First-principles data

K₃Mn₂Ge₂O₈ [C2] was studied in PBE, where its largest atomic moment equals 3.41 μB, its magnetisation equals 0.40 T, its size of the spin polarisation at Fermi level equals 100 % and its lead of parallel spins over the best other order equals 0.0 meV per magnetic atom. Ni₇O₈ [C2/m] was studied in r2SCAN+U (remark: the magnetic order is undecided), where its largest atomic moment equals 1.66 μB, its magnetisation equals 0.16 T, its size of the spin polarisation at Fermi level equals 100 % and its lead of parallel spins over the best other order equals -71 meV per magnetic atom. Within PBE, thiospinel iron chromium sulfide is found to have a largest atomic moment of 2.93 μB, a magnetisation of 0.19 T, a size of the spin polarisation at Fermi level of 99 % and a lead of parallel spins over the best other order of -149 meV per magnetic atom. In experiments on it, the ordered moment is 3.69 μB (for Fe, 4 K, neutron powder diffraction) and the saturation moment per atom is 0.214 μB (spinel). Within r2SCAN+U+rVV10, TiVBr₆ [P1] (remark: the magnetic order is undecided) is found to have a largest atomic moment of 1.87 μB, a magnetisation of 0.15 T and a lead of parallel spins over the best other order of 0.0 meV per magnetic atom. Within PBE, ZrMn₂B₂C [Cmmm] is found to have a largest atomic moment of 1.55 μB, a magnetisation of 0.00 T, a size of the spin polarisation at Fermi level of 0.0 % and a lead of parallel spins over the best other order of -25.1 meV per magnetic atom. Within r2SCAN+U, Na2NiCl4 [Cmmm] is found to have a largest atomic moment of 1.70 μB, a magnetisation of 0.00 T and a lead of parallel spins over the best other order of -1 meV per magnetic atom. Within r2SCAN+rVV10, NaNiSe₂ [R3̄m] is found to have a largest atomic moment of 0.89 μB, a magnetisation of 0.15 T, a size of the spin polarisation at Fermi level of 100 % and a lead of parallel spins over the best other order of 14 meV per magnetic atom. Within PBE, UScAl4 [F-43m] is found to have a largest atomic moment of 2.32 μB, a magnetisation of 0.00 T, a size of the spin polarisation at Fermi level of 0.0 % and a lead of parallel spins over the best other order of -13 meV per magnetic atom. Within r²SCAN, GdMgNi₄ [F4̄3m] is found to have a largest atomic moment of 7.10 μB, a magnetisation of 0.88 T and a size of the spin polarisation at Fermi level of 53 %. Within PBE, Fe₂Cr₃S₆ [P31m] is found to have a largest atomic moment of 2.65 μB, a magnetisation of 0.13 T, a size of the spin polarisation at Fermi level of 98 % and a lead of parallel spins over the best other order of -123 meV per magnetic atom. Within r²SCAN, LiFeS₂ [Pna2₁] is found to have a largest atomic moment of 3.45 μB, a magnetisation of 0.00 T and a lead of parallel spins over the best other order of -479 meV per magnetic atom. CuCrHfS₄ [Imma] was studied in r²SCAN, where its largest atomic moment equals 2.76 μB, its magnetisation equals 0.00 T and its lead of parallel spins over the best other order equals -13 meV per magnetic atom. Within r²SCAN, Li₃FeZrN₃ [R3m] is found to have a largest atomic moment of 2.84 μB, a magnetisation of 0.00 T, a size of the spin polarisation at Fermi level of 0.0 % and a lead of parallel spins over the best other order of -184 meV per magnetic atom. Within r2SCAN+U+rVV10, NaVMoCl₆ [P312] is found to have a largest atomic moment of 2.41 μB and a magnetisation of 0.00 T. Within r2SCANh, PbMnO₃ (lead manganite) [P4mm] is found to have a largest atomic moment of 2.42 μB, a magnetisation of 0.58 T and a lead of parallel spins over the best other order of 2 meV per magnetic atom. Within r²SCAN, NaAg₂CuF₆ [P2₁] is found to have a largest atomic moment of 1.08 μB, a magnetisation of 0.00 T and a lead of parallel spins over the best other order of -11 meV per magnetic atom. Na₂CaGd₂O₅ [Cmcm] was studied in PBE, where its largest atomic moment equals 6.79 μB, its magnetisation equals 0.00 T and its lead of parallel spins over the best other order equals -7 meV per magnetic atom. K₂CoMnF₆ [Fm3̄m] was studied in r2SCAN+U, where its largest atomic moment equals 4.22 μB, its magnetisation equals 0.17 T and its lead of parallel spins over the best other order equals -45 meV per magnetic atom. Within r²SCAN, Co₃Al₂Si [P3̄m1] is found to have a largest atomic moment of 0.66 μB, a magnetisation of 0.26 T, a size of the spin polarisation at Fermi level of 55 % and a lead of parallel spins over the best other order of 9 meV per magnetic atom. Cs2Ni2CrS4 [Cmcm] was studied in PBE, where its largest atomic moment equals 2.96 μB, its magnetisation equals 0.00 T and its lead of parallel spins over the best other order equals -187.6 meV per magnetic atom. Within r²SCAN, L12-ordered CoPt₃ is found to have a largest atomic moment of 2.30 μB, a magnetisation of 0.62 T and a size of the spin polarisation at Fermi level of 8 %. When it is measured, the ordered moment is 1.64 μB (L1_2 ordered, for Co, bulk, chemically ordered, polarized neutron scattering) and the saturation magnetisation is 0.377 T. Within r²SCAN, NaV₂F₆ [P4/nbm] is found to have a largest atomic moment of 1.86 μB, a magnetisation of 0.49 T and a lead of parallel spins over the best other order of 1 meV per magnetic atom. U3ZrN4 [Pm-3m] was studied in r²SCAN, where its largest atomic moment equals 1.21 μB, its magnetisation equals 0.00 T, its size of the spin polarisation at Fermi level equals 0.0 % and its lead of parallel spins over the best other order equals -18 meV per magnetic atom. Within r²SCAN, SrGdRu₄P₄ [P4/mmm] is found to have a largest atomic moment of 7.06 μB, a magnetisation of 0.00 T, a size of the spin polarisation at Fermi level of 0.0 % and a lead of parallel spins over the best other order of -1 meV per magnetic atom. CeW₄O₁₃ [I4/mmm] was studied in r²SCAN (remark: the magnetic order is undecided), where its largest atomic moment equals 0.95 μB, its magnetisation equals 0.04 T and its size of the spin polarisation at Fermi level equals 12 %. Within r²SCAN, RbMn2AsPo [Cmcm] is found to have a largest atomic moment of 4.08 μB, a magnetisation of 0.00 T and a lead of parallel spins over the best other order of -361 meV per magnetic atom. MnNiAs [Pnma] was studied in r2SCAN+rVV10, where its largest atomic moment equals 3.89 μB, its magnetisation equals 1.13 T, its size of the spin polarisation at Fermi level equals 69 % and its lead of parallel spins over the best other order equals 14.6 meV per magnetic atom. Within r²SCAN, KBaRe₂O₆ [Fm3̄m] is found to have a largest atomic moment of 0.79 μB, a magnetisation of 0.00 T, a size of the spin polarisation at Fermi level of 0.0 % and a lead of parallel spins over the best other order of -128.5 meV per magnetic atom. Within r2SCAN+U, Fe₈Ge₃O₁₆ [P1] is found to have a largest atomic moment of 3.98 μB, a magnetisation of 1.03 T and a lead of parallel spins over the best other order of -82 meV per magnetic atom. Within r²SCAN, CeCuGe [P63/mmc] (remark: the magnetic order is undecided) is found to have a largest atomic moment of 0.97 μB, a magnetisation of 0.19 T, a size of the spin polarisation at Fermi level of 79 % and a lead of parallel spins over the best other order of 2 meV per magnetic atom. Measurements on it find an ordered moment of 1.11 μB (for Ce, 1.5 K, neutron powder diffraction) and a saturation moment per atom of 0.4 μB (powder, 4.2 K, magnetization to 35 T extrapolated to zero field). Within PBE, CaMg₂NiO₄ [P4/mmm] is found to have a largest atomic moment of 1.38 μB, a magnetisation of 0.00 T and a lead of parallel spins over the best other order of -278 meV per magnetic atom. Fe₅O₈ [C2/m] was studied in r²SCAN, where its largest atomic moment equals 3.73 μB, its magnetisation equals 0.33 T and its lead of parallel spins over the best other order equals -399 meV per magnetic atom.